First-principles data

crystal & space group & case & method & remark & result & experiment \\
\hline
monoclinic Pb2HgSTeSe & Cm, #8 & - & r²SCAN & - & directional harmonic mean hole mass ⟨1/mh*⟩⁻¹ 0.367 m₀ & - \\
orthorhombic Ga4Al3P3As4 & Imm2, #44 & - & TM & - & directional harmonic mean hole mass ⟨1/mh*⟩⁻¹ 0.252 m₀ & - \\
trigonal barium magnesium tantalum oxide & P-3m1, #164 & at p = 3 GPa & HISS & doubtful & directional harmonic mean hole mass ⟨1/mh*⟩⁻¹ 1.206 m₀ & - \\
ilmenite-type zinc tin trioxide & R-3, #148 & - & GGA-PBEsol & - & directional harmonic mean hole mass ⟨1/mh*⟩⁻¹ 2.509 m₀ & - \\
tetragonal ZnCdTe2 & P-4m2, #115 & under uniaxial strain of +1.5% in the [110] direction & r²SCAN & - & directional harmonic mean hole mass ⟨1/mh*⟩⁻¹ 0.232 m₀; ΔE vs. the undeformed cell 0.737 meV/atom; uniaxial stress (tension positive) 0.491 GPa & - \\
Na5AuCl4 & C2/m & - & revTPSS & doubtful & directional harmonic mean hole mass ⟨1/mh*⟩⁻¹ 0.933 m₀ & - \\
Li6PO5I & F-43m & - & DFT-LDA & - & directional harmonic mean hole mass ⟨1/mh*⟩⁻¹ 3.058 m₀ & - \\
GeH3Cl & Cmc21 & +2% biaxial strain in the (001) plane & rVV10 & - & directional harmonic mean hole mass ⟨1/mh*⟩⁻¹ 1.323 m₀; ΔE vs. the undeformed cell 0.600 meV/atom; average in-plane stress (tensile positive) 0.304 GPa & - \\
monoclinic HfSSe & C2/m, #12 & at p = 1.5 GPa & rev-vdW-DF2 & - & directional harmonic mean hole mass ⟨1/mh*⟩⁻¹ 0.438 m₀ & - \\
cubic SrSnO3 & Pm-3m & +3% biaxial strain in the (111) plane, other dimensions held & SG4 & doubtful & directional harmonic mean hole mass ⟨1/mh*⟩⁻¹ 1.132 m₀ & - \\
triclinic C2H9N5S7 & P-1, #2 & - & rev-vdW-DF2 & - & directional harmonic mean hole mass ⟨1/mh*⟩⁻¹ 2.783 m₀ & - \\
lonsdaleite (carbon) & P6_3/mmc, #194 & - & GGA-PBEsol & - & directional harmonic mean hole mass ⟨1/mh*⟩⁻¹ 0.453 m₀; G_Hill 532.8 GPa; polycrystalline Young's modulus (Hill) 1147 GPa; elastic constant C11 1217 GPa; elastic constant C12 107.9 GPa & C (diamond, Fd-3m): hole mass 0.75 m_e (Hall effective mass), shear modulus 530 GPa, Young's modulus 1141 GPa \\
Cd4MnSe4Te & I-4 & - & r²SCAN & - & directional harmonic mean hole mass ⟨1/mh*⟩⁻¹ 0.226 m₀; G_Hill 14.97 GPa; polycrystalline Young's modulus (Hill) 40.77 GPa; elastic constant C11 65.82 GPa; elastic constant C12 38.83 GPa; elastic constant C13 43.40 GPa & - \\
orthorhombic titanium orthosilicate & Pmmm, #47 & - & GGA-PBEsol & - & directional harmonic mean hole mass ⟨1/mh*⟩⁻¹ 1.974 m₀; G_Hill 138.6 GPa; polycrystalline Young's modulus (Hill) 350.5 GPa; Poisson's ratio from the Hill-averaged bulk and shear moduli 0.265; vL (polycrystal) 10.13 km s⁻¹ & - \\
monoclinic Mg3La2LuN3O3 & C2/m, #12 & - & GGA-PBEsol & doubtful & directional harmonic mean hole mass ⟨1/mh*⟩⁻¹ 0.906 m₀ & - \\
Tl2O2ClBr & Pmm2 & - & r2SCAN+D3(BJ) & doubtful & directional harmonic mean hole mass ⟨1/mh*⟩⁻¹ 1.670 m₀ & - \\
tetragonal LiAgAlInS4 & I-4, #82 & +0.75% shear deformation between [001] and [100] & r²SCAN & doubtful & directional harmonic mean hole mass ⟨1/mh*⟩⁻¹ 1.577 m₀ & - \\
triple perovskite barium nickel niobate & - & under uniaxial strain of -0.75% in the [11-20] direction & r²SCAN & doubtful & directional harmonic mean hole mass ⟨1/mh*⟩⁻¹ 3.352 m₀ & - \\
orthorhombic Cs2Rh2NiS4 & Cmme, #67 & - & r²SCAN & - & directional harmonic mean hole mass ⟨1/mh*⟩⁻¹ 1.241 m₀; relative energy vs. Fmmm ordering -2.092 meV/atom & - \\
C26H12Se8 & P-1 & - & PBEsol+D3 & - & directional harmonic mean hole mass ⟨1/mh*⟩⁻¹ 2.240 m₀ & - \\
monoclinic AlGa3S4Br4 & Cm, #8 & - & EV93 & doubtful & directional harmonic mean hole mass ⟨1/mh*⟩⁻¹ 1.393 m₀ & - \\
monoclinic Sc3GaAl2N6 & Cm, #8 & - & r²SCAN & - & directional harmonic mean hole mass ⟨1/mh*⟩⁻¹ 0.628 m₀ & - \\
rhombohedral InSc2Al4N7 & R3m, #160 & (0001) biaxial strain, ε = +2% & GGA-PBEsol & - & directional harmonic mean hole mass ⟨1/mh*⟩⁻¹ 0.722 m₀; ΔE vs. the undeformed cell 10.07 meV/atom; average in-plane stress (tensile positive) 6.560 GPa & - \\
monoclinic C7H6N2 & P2_1, #4 & at p = 1.5 GPa & DFT-LDA & doubtful & directional harmonic mean hole mass ⟨1/mh*⟩⁻¹ 5.115 m₀ & - \\
hexagonal zinc telluride & P6_422, #181 & at p = 4 GPa & GGA-PBEsol & - & directional harmonic mean hole mass ⟨1/mh*⟩⁻¹ 0.162 m₀ & ZnTe (phase not stated) at ambient pressure: hole mass 0.6 m_e (weighted average) \\
monoclinic Al2B4As3PSb2 & Cm, #8 & under uniaxial strain of -3% in the [010] direction & r²SCAN & - & directional harmonic mean hole mass ⟨1/mh*⟩⁻¹ 0.263 m₀; ΔE vs. the undeformed cell 9.999 meV/atom; uniaxial stress (tension positive) -6.112 GPa & - \\
C7H6N4Te3 & P-1 & - & HSE12s & doubtful & directional harmonic mean hole mass ⟨1/mh*⟩⁻¹ 1.650 m₀ & - \\
tetragonal C4H12Cl2CoN20 & P4nc, #104 & - & HSE & - & directional harmonic mean hole mass ⟨1/mh*⟩⁻¹ 1.669 m₀; maximum local spin moment 0.909 μ_B & - \\
monoclinic ZnWS4 & C2/c, #15 & - & AK13 & doubtful & directional harmonic mean hole mass ⟨1/mh*⟩⁻¹ 0.388 m₀ & - \\
LiLu2NbO6 & P21/c & -0.8% biaxial strain in the (010) plane & GGA-PBEsol & doubtful & directional harmonic mean hole mass ⟨1/mh*⟩⁻¹ 2.744 m₀ & - \\
cubic nickel(II) orthosilicate & Fd-3m, #227 & under uniaxial strain of -1% in the [111] direction & r²SCAN & - & directional harmonic mean hole mass ⟨1/mh*⟩⁻¹ 1.355 m₀; maximum local spin moment 1.663 μ_B; ΔE vs. the undeformed cell 0.856 meV/atom; uniaxial stress (tension positive) -2.713 GPa & unstrained Ni2SiO4 (Pnma): ordered moment 2.03 μB (for Ni, 2 K, neutron powder diffraction) \\
monoclinic Rb3NaAu2As2 & Pm, #6 & - & GGA-PBEsol & doubtful & directional harmonic mean hole mass ⟨1/mh*⟩⁻¹ 1.442 m₀ & - \\